Simulation summary

H4FeO2Cl2 (space group C2/m, monoclinic), uniaxial strain ∥ [001]: +1.5% by PBEsol => volume 12 Å³/atom [experimental value: unstrained H4FeO2Cl2 (C2/m): volume = 12.57 Å³/atom (diffraction)]
VCl3, freestanding sheet by LDA+U => largest spin moment on one atom 1.908 μB
Nb4ZnC2As (space group P-6m2), -0.75% biaxial strain in the (0001) plane by r2SCAN => lattice constant a 3.226 Å, lattice constant c 12.72 Å, density 7.761 g/cm³, mean distance to the nearest neighbour 2.329 Å, shortest distance from Nb to its first shell of neighbours 2.172 Å, longest distance from Nb to its first shell of neighbours 2.230 Å
Ba2LaAu (space group Pmmn, orthorhombic) by PET-OMat-S (machine-learned potential) => lowest optical phonon at the zone centre (negative if imaginary) 19.60 cm⁻¹
Ag2Zn5Al (space group Pbam, orthorhombic) by SevenNet-0 (machine-learned potential) => formation energy -0.1 eV/atom
ZnTlN3O6 (space group R3, rhombohedral), same cell size and shape as CdTlN3O6 by HSE06 (remark: doubtful) => hole mass (harmonic mean over directions) 1.592 m_e
Ge3Si3N8 (space group R3, rhombohedral) by PBEsol (remark: without LO-TO splitting) => highest zone-center phonon 903 cm-1
Sr3Bi2 (space group P-3m1, trigonal) by HSE06 => theoretical band gap 0.6 eV
CrRu3 (space group Pm-3m, cubic) by PBEsol => density 11.41 g/cm³, mean distance to the nearest neighbour 2.634 Å, lattice constant a 3.726 Å, mean distance from the Ru site to its 12 nearest neighbours 2.634 Å
Co7Ag (space group Fmm2, orthorhombic) by PBEsol+DMFT => largest lasting moment of a d shell in the paramagnet 0.928 μB, largest instantaneous moment of a d shell 1.647 μB, mass enhancement of the quasiparticles 2.470
nevskite (BiSe), strained +4.5% in shear between [11-20] and [0001] by r2SCAN+D3(BJ) => energy relative to the unstrained cell 3.881 meV/atom, shear stress 0.911 GPa
Nb2Os3Co (space group R-3m, rhombohedral) by MACE-MPA-0 (machine-learned potential) => elastic constant C44 67.06 GPa, Poisson's ratio (Hill average) 0.371, longitudinal speed of sound in a polycrystal 5.187 km/s, transverse speed of sound in a polycrystal 2.351 km/s, elastic Debye temperature 318.7 K